DFT results

* Hf3VO8 (Pmm2, orthorhombic): SCAN (remark: doubtful) density of states within about 0.4 eV of the Fermi level 0.102 states/eV per atom, spin polarisation near the Fermi level 99.97 %
* Pt8GeSi7 (Cm, monoclinic), under biaxial strain of -0.5% in the (010) plane: DFT (PBEsol) volume 15.1 Å³/atom
* Co2OS (P-6m2), at 5 GPa: DFT (PBEsol) volume 9.8 Å³/atom
* Pb2GeSe3 (P-3m1, trigonal): DFT (PBE) volume 27.7 Å³/atom
* Pb3Sn2S2Se3 (R-3m, rhombohedral), +3% biaxial strain in (10-10), no Poisson relaxation: DFT (PBE) energy relative to the unstrained cell 16.57 meV/atom, mean in-plane stress, positive in tension 2.986 GPa
* In8Sb5As3 (Pm, monoclinic): PET-OMat-S (machine-learned potential) shear modulus (Hill average) 20.81 GPa, Young's modulus (Hill average) 53.11 GPa
* W2MoN3 (R32, rhombohedral), R32 ordered phase, 58% dissimilar pairs: DFT (PBE) density of states within about 0.4 eV of the Fermi level 0.528 states/eV per atom
* Sc2InAlO6 (R3, rhombohedral), in the Sc2GaAlO6 lattice: DFT (PBE) (remark: doubtful) hole mass (harmonic mean over directions) 2.540 m_e
* ZrO2 (Pca21), -3% uniaxial strain along [010]: DFT (PBE) longest distance from Zr to its first shell of neighbours 2.290 Å, mean transverse strain 0.872 %
* GeBiSbTe4 (C2/m): DFT (PBEsol) volume 29.6 Å³/atom
* ZrMoN2 (P-3m1, trigonal), under biaxial strain of +2% in the (11-20) plane: DFT (PBE) volume 11.4 Å³/atom
* TaSi7C8 (R3m, rhombohedral): PET-OMat-S (machine-learned potential) energy of formation -0.17 eV/atom
* HgZnSSe (R3m, rhombohedral), +3% biaxial strain in (0001), no Poisson relaxation: CHGNet 0.3.0 (machine-learned potential) lowest optical phonon at the zone centre (negative if imaginary) 22.05 cm⁻¹
* W2Mo2Se7Te (Pm), +1.5% biaxial strain in the (100) plane, other dimensions held: GFN1-xTB (tight binding) (remark: doubtful: it relaxed to a cell whose proportions differ from the given one's by over 8%) mean electron mass 1.12 m_e
* PbTaCSn (P3m1, trigonal): DFT (PBE) (remark: doubtful: it includes the strain energy of another functional's geometry) energy of formation 0.54 eV/atom
* TiSi2 (Fm-3m, cubic): DFT (PBE) (remark: doubtful: the cell is unstable against strain in DFT) elastic constant C11 8.08 GPa, elastic constant C12 127.6 GPa, elastic constant C44 -34.29 GPa
* Sr2ZrSnO6 (I4/m): HSE06@PBE calculated smallest direct gap 6.126 eV
* PdAu (I4/mmm): DFT (r2SCAN) energy relative to the P4/nmm order -20.26 meV/atom
* TiTa2Nb2N5 (C2/m, monoclinic), under biaxial strain of +1% in the (010) plane: DFT (PBEsol) density of states within about 0.2 eV of the Fermi level 0.356 states/eV per atom, energy relative to the unstrained cell 4.563 meV/atom, mean in-plane stress, positive in tension 6.900 GPa
* InAlPBi (R3m, rhombohedral), under biaxial strain of -1.5% in the (0001) plane: DFT (LDA) volume 27.0 Å³/atom
* BaBrI (F-43m, cubic): GW (G₀W₀@PBEsol) calculated band gap 6.01 eV; vs measured: BaBrI (Pnma): band gap = 5.58 eV (measured exciton peak)
* Nb3Co3GeSi2 (P-62m, hexagonal): DFT (PBE) volume 13.8 Å³/atom
* Hg2ZnS3 (C2, monoclinic): DFT (PBE) static permittivity 10.8
* Be3MgS2Te2 (R3m): PBEsol+D3(BJ) hole mass (harmonic mean over directions) 0.371 m_e